First-principles data

Task: estimate the PBEsol result for AgCu2Al in P3m1.
Answer: volume 13.5 Å³/atom

Q: What does MACE-MPA-0 (machine-learned potential) give for InSc2N3 in Immm (at 6 GPa)?
A: The volume is 11.5 Å³/atom.

Q: What does PBE give for KAs4O6Cl in P6/mmm?
A: The volume is 19.0 Å³/atom.
In the lab, it shows a volume of 17.68 Å³/atom (diffraction).

Q: What does PBEsol give for rhombohedral MnSe (manganese selenide) in R3̄m?
A: The volume is 18.6 Å³/atom.
In experiments on MnSe (P63mc), the volume is 24.70 Å³/atom (diffraction).

Q: What does PBE+D3(BJ) give for trigonal HfTaSnS₆ in P3m1 (at 4 GPa)?
A: The volume is 19.2 Å³/atom.

Q: What does PET-OMat-S (machine-learned potential) give for cubic SmS (samarium monosulfide) in Fm3̄m (+2% uniaxial strain along [110])?
A: The volume is 22.8 Å³/atom.
When unstrained SmS (Fm-3m) is measured, the volume is 23.15 Å³/atom (diffraction).

Q: What does RPBE give for emplectite CuBiS₂?
A: The volume is 24.0 Å³/atom.
In the lab, it shows a volume of 21.85 Å³/atom (diffraction).

Q: What does MACE-MPA-0 (machine-learned potential) give for tetragonal PbHfO₃ (lead hafnate) in P4mm?
A: The volume is 14.6 Å³/atom.
Experiment gives PbHfO3 (Pbam) a volume of 14.10 Å³/atom (100 K, diffraction).

Task: estimate the PBEsol+D3(BJ) result for trigonal ordered Mg₀.₂₅Zn₀.₇₅Se in P3m1 (+4.5% biaxial strain in the (0001) plane).
Answer: volume 24.4 Å³/atom

Q: What does PBE give for tetragonal Pb₂HfTiO₆ in P4/mmm?
A: The volume is 13.5 Å³/atom.

Task: estimate the PBE result for tetragonal ZrGeO₄ (zirconium germanate) in I4̄m2 (+1.5% biaxial strain in the (110) plane).
Answer: volume 13.2 Å³/atom
Experimentally, unstrained ZrGeO4 (I41/a) has a volume of 10.41 Å³/atom (diffraction).

Q: What does PBE+D3(BJ) give for HfCl4 in P2/c?
A: The volume is 27.3 Å³/atom.
In the lab, it shows a volume of 27.35 Å³/atom (diffraction).

Task: estimate the Stillinger-Weber (force field) result for monoclinic CdZnSSe in Cm.
Answer: volume 23.8 Å³/atom

Task: estimate the r²SCAN+D3(BJ) result for rhombohedral Sb₂Te₃ (antimony telluride) in R3̄m (at 8 GPa).
Answer: volume 28.1 Å³/atom
As measured, Sb2Te3 (R-3m) at ambient pressure has a volume of 31.97 Å³/atom (302 K, diffraction).

Task: estimate the r2SCAN result for stannite-type CZTSe (+2.4% biaxial strain in the (001) plane).
Answer: volume 23.5 Å³/atom
Experiment gives unstrained Cu2ZnSnSe4 (I-42m) a volume of 22.93 Å³/atom (diffraction).

Q: What does SevenNet-0 (machine-learned potential) give for monoclinic PbTeO₃ (lead tellurite) in P2₁/m (+2% uniaxial strain along [010])?
A: The volume is 18.1 Å³/atom.
In the lab, unstrained PbTeO3 (C2/c) shows a volume of 17.79 Å³/atom (diffraction).